DFT results

Task: estimate the PET-OMAD-S (machine-learned potential) result for In substituting for Ga in B2 NiGa (1/16 substitution).
Answer: substitution energy E<sub>sub</sub> 0.8 eV

Q: What does PBE give for a (110) film of GaSb (roughly 9 Å in thickness, outermost Sb sites occupied by As)?
A: The valence band maximum below the vacuum level is 4.7 eV.

Task: estimate the PBEsol result for Y2Sc4InGaN8 (space group Fmm2).
Answer: heat of formation -1.4 eV/atom

Task: estimate the RPBE result for a neutral Cu vacancy (14-fold site) in NiCu<sub>3</sub>Al<sub>4</sub> (space group Pmmm, orthorhombic) (32 atoms per supercell, pure elements as reference) (remark: doubtful: it includes the strain energy of another functional's geometry).
Answer: formation enthalpy 0.0 eV

Q: What does PET-OMat-S (machine-learned potential) give for Ga3Al2NP4 (space group R3m)?
A: The elastic constant C<sub>44</sub> is 42.65 GPa.

Task: estimate the PBEsol result for the SiO<sub>2</sub> (100) surface (space group P2<sub>1</sub>, monoclinic) (13.0 Å thick film).
Answer: electron affinity (EA) 4.8 eV
Measurements on SiO2 (phase not stated) find an electron affinity of 0.9 eV.

Q: What does LDA give for TiCrC<sub>2</sub> (space group R-3m, rhombohedral) (remark: doubtful: it includes the strain energy of another functional's geometry)?
A: The heat of formation is -0.5 eV/atom.

Task: estimate the PBEsol result for the ordered Si<sub>0.5</sub>Ge<sub>0.25</sub>Sn<sub>0.25</sub> (11-20) surface (space group R3m, rhombohedral) (6.1 Å film with H-terminated surfaces).
Answer: surface energy γ relative to the bulk crystal and gas-phase H<sub>2</sub> 0.231 J/m2

Q: What does LDA give for 3C-SiC?
A: The V/N is 10 Å^3/atom.
Measurements on it find a volume of 10.35 Å³/atom (diffraction).

Q: What does PBE0@PBE give for the scheelite-type ZrGeO<sub>4</sub> (001) surface (10.7 Å thick film)?
A: The calculated minimum vertical band gap is 6.387 eV.

Q: What does PBE+D3(BJ) give for the Ba<sub>2</sub>AgSb (110) surface (space group Fm-3m, cubic) (11.8 Å thick film)?
A: The electron affinity (EA) is 2.1 eV.

Task: estimate the PBE+D3(BJ) result for MoReS<sub>4</sub> (space group C2/m, monoclinic).
Answer: cell length a 24.69 angstrom, lattice constant b 3.113 angstrom, cell parameter along the c axis 5.447 angstrom, volumetric mass density 6.672 g/cm³, mean nearest-neighbour distance 2.386 angstrom and angle between the a and c axes of the conventional cell 102.6 deg

Q: What does HSE06@PBE give for a sheet of ordered InSe<sub>0.5</sub>S<sub>0.5</sub> (space group P6<sub>3</sub>mc, hexagonal) (2L)?
A: The calculated minimum vertical band gap is 1.891 eV.

Q: What does PBE+D3(BJ) give for the (110) surface of chalcopyrite CuInSe2 (space group I-42d) (6.2 Å film)?
A: The valence band maximum below the vacuum level is 5.0 eV.
Experimentally, CuInSe2 (I-42d) has an ionisation energy of 5.65 eV (single crystal, (011) face, photoelectron spectroscopy).

Task: estimate the PBE result for the CuPt-ordered Ga<sub>0.5</sub>Al<sub>0.5</sub>As (11-20) surface (4.1 Å thick film).
Answer: valence band maximum below the vacuum level 5.4 eV

Task: estimate the r2SCAN result for rock-salt ScAs.
Answer: DOS near E<sub>F</sub> (about ±0.4 eV) 0.107 states/eV per atom

Q: What does PBE give for the Fe<sub>4</sub>Ni (001) surface (space group I4/mmm, tetragonal) (7.1 Å thick film)?
A: The mean nearest-neighbour distance is 2.438 angstrom, the vertical distance between the film's topmost and bottommost nuclei is 5.548 angstrom and the minimum atomic pair distance r<sub>min</sub> is 2.426 angstrom.

Q: What does PBE give for MoCo2 (space group Fd-3m)?
A: The volumetric mass density is 9.766 g/cm³, the mean nearest-neighbour distance is 2.477 angstrom and the mean Mo–neighbor distance (16 nearest neighbors) is 2.777 angstrom.

Q: What does PET-OMat-S+D3(BJ) (machine-learned potential) give for ZrSnS<sub>4</sub> (space group P2/m, monoclinic) (remark: without LO-TO splitting)?
A: The highest-frequency Γ mode without LO–TO splitting is 333 1/cm.

Q: What does PBE give for a (100) film of WMoSi4 (about 8 Å thick ({001} on the underlying tetragonal axes), with As for the outermost Si)?
A: The mean nearest-neighbour distance is 2.629 angstrom, the thickness between the outermost atoms is 6.849 angstrom and the substituent–host NN distance in the slab is 2.698 angstrom.

Task: estimate the rev-vdW-DF2 result for a sheet of GeSb<sub>2</sub>Se<sub>4</sub> (remark: doubtful).
Answer: valence band maximum below the vacuum level 5.0 eV

Task: estimate the PBEsol result for Zn substituting for Ni in NiSi (space group Pmmn) (1 in 16).
Answer: substitution energy E<sub>sub</sub> 2.4 eV

Task: estimate the PET-MAD-S 1.6 (machine-learned potential) result for TiSiO<sub>4</sub> (space group I-4m2, tetragonal).
Answer: enthalpy of mixing ΔH<sub>mix</sub> from the I41/amd end members TiO<sub>2</sub> and SiO<sub>2</sub> 59.71 meV atom⁻¹

Q: What does r2SCAN give for neutral O at an interstitial site in Y<sub>2</sub>PtZn (space group P4/mmm, tetragonal) (32 atoms per supercell)?
A: The DOS near E<sub>F</sub> (about ±0.4 eV) is 0.532 states/eV per atom.